When the (1 0 0) face of AlNaSi (space group P4/nmm, No. 129) (6.2 Å thick layer) is calculated with PBEsol, the calculated energy gap is 0.0 eV. Experiment gives bulk AlNaSi (P4/nmm) a band gap of 0 eV (a metal, no gap).

When ordered Sb<sub>2</sub>SSe<sub>0.5</sub>Te<sub>1.5</sub> (space group Cm, No. 8) is calculated with r2SCAN+D3(BJ), the calculated energy gap is 0.8 eV.

When ordered Zn<sub>0.2</sub>Cd<sub>0.2</sub>Hg<sub>0.6</sub>S<sub>0.4</sub>Te<sub>0.6</sub> (space group Pm, No. 6) is calculated with PBEsol, the calculated energy gap is 0.0 eV.

We ran r2SCAN on the (1 0 0) face of MgCa<sub>2</sub>PAs (space group Cmc2<sub>1</sub>, No. 36) (8.4 Å thick layer) and found that its calculated energy gap is 1.0 eV.

We ran r2SCAN+D3(BJ)-ATM on Hf3Zr2Se10 (space group C2/m) and found that its calculated energy gap is 0.7 eV.

We ran PBEsol on ordered RbAlSe<sub>1.5</sub>S<sub>0.5</sub> (space group P1, No. 1) and found that its calculated energy gap is 2.7 eV.

We ran HSE06 on the (1 0 0) face of Pd<sub>3</sub>Ca<sub>2</sub> (space group P4/mbm, No. 127) (7.0 Å thick layer) and found that its calculated energy gap is 0.0 eV.

When SnHgSr (space group P6<sub>3</sub>mc, No. 186) is calculated with HSE03, the calculated energy gap is 0.0 eV.

When the (0 1 0) face of CuNiZr<sub>2</sub> (space group P2<sub>1</sub>/m, No. 11) (4.1 Å thick layer) is calculated with HSE06, the calculated energy gap is 0.0 eV.

We ran HSE06@PBE on a freestanding sheet of As<sub>2</sub>Se<sub>3</sub> (space group C2/m, No. 12) (2 ML) and found that its calculated energy gap is 1.2 eV. Experiment gives bulk As2Se3 (P21/c) a band gap of 1.99 eV (single crystal, 10 K, electroabsorption).

We ran SCAN+rVV10 on CuGe<sub>3</sub>As<sub>4</sub> (space group Pmn2<sub>1</sub>, No. 31) and found that its calculated energy gap is 0.0 eV.

We ran HSEsol on the (1 0 0) face of InTlF<sub>3</sub> (space group I4/mmm, No. 139) (6.5 Å thick layer) and found that its calculated energy gap is 2.9 eV.

We ran HSE06 on the (11-20) face of ordered AlAs<sub>0.5</sub>Sb<sub>0.5</sub> (space group P3m1, No. 156) (6.3 Å thick layer) and found that its calculated energy gap is 1.3 eV.

We ran HSE06 on W4Mn3Cr5Ge2Si2 (space group Fmm2) and found that its calculated energy gap is 0.0 eV.

When a thin film exposing the (100) face of Ni<sub>3</sub>Rh (~8 Å slab cut parallel to {0001} of the hexagonal parent structure, with Pd occupying the outermost Ni sites) is calculated with LDA, the calculated energy gap is 0.0 eV.

We ran HSE06 on the (11-20) face of Y<sub>4</sub>SeS<sub>2</sub> (space group R-3m, No. 166) (7.7 Å thick layer) and found that its calculated energy gap is 0.0 eV.

We ran PBEsol on La2YCu3O6 (space group C2/m) and found that its calculated energy gap is 2.4 eV.

When the (100) surface of In6GaBi2 (space group C2/m) (9.2 Å film) is calculated with HSE06, the calculated energy gap is 0.0 eV.

When BiSc<sub>8</sub>SbTe<sub>6</sub> (space group Fmm2, No. 42) is calculated with HISS, the calculated energy gap is 0.0 eV.

We ran DD-r2SCANH on B<sub>4</sub>P<sub>3</sub>Sb (space group I-42m, No. 121) and found that its calculated energy gap is 1.6 eV.

When the (10-11) face of Bi<sub>2</sub>UO<sub>6</sub> (space group P-3m1, No. 164) (9.5 Å thick layer) is calculated with HISS, the calculated energy gap is 3.7 eV.

We ran HSE06 on the (1 0 0) face of Cu<sub>2</sub>MnMgS<sub>4</sub> (space group I-42m, No. 121) (8.0 Å thick layer) and found that its calculated energy gap is 0.4 eV.

When CuCo<sub>3</sub>Pd<sub>4</sub>O<sub>8</sub> (space group R-3m, No. 166) is calculated with PBEsol+DMFT, the calculated energy gap is 0.0 eV.

When ordered K<sub>0.5</sub>Rb<sub>0.5</sub>CdF<sub>3</sub> (space group Fm-3m, No. 225) is calculated with HSE06@PBE, the calculated energy gap is 5.0 eV.

When the (1 0 0) face of CaSr<sub>6</sub>Ba<sub>2</sub> (space group C2/m, No. 12) (12.5 Å thick layer) is calculated with HSE06, the calculated energy gap is 0.0 eV.

When the (110) surface of Rb2Te5 (space group C2/m) (6.7 Å film) is calculated with GW (G0W0@r2SCAN), the calculated energy gap is 2.6 eV.

When the (11-20) face of AlB2-type Zn<sub>2</sub>Sc (6.4 Å thick layer) is calculated with HSE06, the calculated energy gap is 0.0 eV.

We ran HSE06 on PdCsBr<sub>3</sub> (space group C2/m, No. 12) and found that its calculated energy gap is 2.7 eV.

We ran HSE06 on the (1 0 0) face of trirutile V<sub>2</sub>WO<sub>6</sub> (4.6 Å thick layer) and found that its calculated energy gap is 2.3 eV.

When the (010) surface of Mg3Se2Te (space group Cc) (13.0 Å film) is calculated with r2SCAN+rVV10, the calculated energy gap is 3.1 eV.

When MgZn3STe3 (space group Pm) is calculated with r2SCAN, the calculated energy gap is 1.1 eV.

When a freestanding sheet of Pt<sub>4</sub>ZrS<sub>5</sub>Se<sub>5</sub> (space group Cm, No. 8) (2 ML) is calculated with PBEsol, the calculated energy gap is 0.5 eV.